DFT results

We ran r²SCAN+rVV10 on YZr3N4 [Pm-3m] and found that its incompressibility is 243 GPa.

When CaSiTeO6 [P312] is calculated with an estimate of Ce³⁺'s light (r²SCAN+U ΔSCF and a learned potential's force constants, scaled to measurement), the estimated photon energy of 5d → 4f emission from trivalent cerium is 3.27 eV.

We ran the study of a defect (r²SCAN+rVV10, against HSE06's band edges) on the point defect Ti<sub>Se</sub> in NbSe<sub>2</sub>Cl<sub>2</sub> [P-1] and found that its ΔH<sub>f</sub> of the defect at E<sub>F</sub> = E<sub>VBM</sub> + E<sub>g</sub>/2 in its most favorable growth limit is 3.49 eV.

We ran DFT (r2SCAN) on a TmTaGe(001) slab [P4/nmm] and found that its WF is 2.34 eV.

We ran the study of a defect in HSE06 (with r²SCAN+rVV10's lattice and size correction) on the point defect Te<sub>Bi</sub> in bismuth(V) fluoride [I4/m] and found that its distance of the deepest charge transition level from the closer band edge, calculated with HSE06 is 0.70 eV and its dopant donor ionisation energy from the conduction-band edge calculated with HSE06 is 0.70 eV.

When a scandium digermanide(151) slab [Cmcm] is calculated with DFT (r2SCAN), the WF is 3.65 eV.

We ran r²SCAN+rVV10 on ordered In0.5Ga0.5AlO3 [C2/m] and found that its V/N is 10.6 Å3/atom.

We ran DFT (r2SCAN) on a CaYAl<sub>4</sub>(211) slab [F-43m] and found that its surface energy γ is 1.15 J/m².

We ran r²SCAN+rVV10 on ZnAl<sub>10</sub>O<sub>16</sub> [R3m] and found that its crystallographic density D<sub>x</sub> is 3.94 g/cm³, its signed distance to the hull of all other phases (positive above) is 35 meV atom⁻¹ and its cohesive energy is 6.36 eV atom⁻¹.

When Na<sub>2</sub>PdSe<sub>2</sub> [Cmc2<sub>1</sub>] is calculated with r²SCANh, the formation energy from the elements is -1.00 eV atom⁻¹.

We ran DFT (r2SCAN) on Mg<sub>2</sub>RhGe [F-43m] and found that its V/N is 15.6 Å3/atom.

When Ca2BiCrO6 [P21/c] is calculated with r²SCAN+U, the net magnetization is 0.00 μB/atom.

We ran DFT (r2SCAN) on perovskite SmRhO<sub>3</sub> and found that its crystallographic density D<sub>x</sub> is 8.44 g/cm³ and its signed distance to the hull of all other phases (positive above) is -64 meV atom⁻¹.

When the point defect V<sub>Se</sub> (q = 0) in Ag<sub>2</sub>MgGeSe<sub>4</sub> [I-4] (Se-rich) is calculated with r²SCAN+rVV10, the defect formation enthalpy ΔH<sub>f</sub> is 2.09 eV.

We ran DFT (r2SCAN) on a Rh<sub>4</sub>Ga<sub>13</sub>(001) slab [C2/m] and found that its surface energy γ is 0.80 J/m².

When Sc<sub>11</sub>Ta<sub>3</sub>O<sub>24</sub> [P1] is calculated with DFT (r2SCAN), the incompressibility is 184 GPa.

We ran r²SCAN+rVV10 on a PdPtTe<sub>3</sub>(0001) slab [R-3m] and found that its WF is 4.70 eV.

When ZrTaNi6 [Pmma] is calculated with DFT (r2SCAN), the incompressibility is 215 GPa.

We ran DFT (r2SCAN) on ScZrMnNi3 [R3m] and found that its incompressibility is 142 GPa.

We ran r²SCAN+rVV10 on Cu2CdSiSe4 [Pmn21] and found that its flatness of the equilibrium crystal habit is 1.44, its Wulff area ratio A<sub>hkl</sub>/A<sub>total</sub> for the dominant form is 42 %, its area-averaged γ of the equilibrium crystal shape (ECS) is 0.45 J/m² and its formation energy at a particle size of 5 nm is -0.371 eV atom⁻¹.

We ran r²SCAN+rVV10 on MgSnBi2 [I-42d] and found that its V/N is 37.1 Å3/atom.

We ran DFT (r2SCAN) on CaCu2Zn9 [I41/amd] and found that its shear modulus G is 46 GPa and its Young's modulus of elasticity is 119 GPa.

When CuZn<sub>2</sub>GaTe<sub>4</sub> [I-42m] (wavelength: 450, thickness: 1000, diameter: 30, bias: 2, gap: HSE06, bands: semilocal) is calculated with AMSET (on r²SCAN's bands), the electron mobility in the photodiode is 668.9 cm²/Vs and the hole mobility in the photodiode is 118.0 cm²/Vs.

When InPb<sub>3</sub>Bi [P2<sub>1</sub>/m] is calculated with r²SCAN+rVV10, the shear modulus G is 9 GPa and the Young's modulus of elasticity is 24 GPa.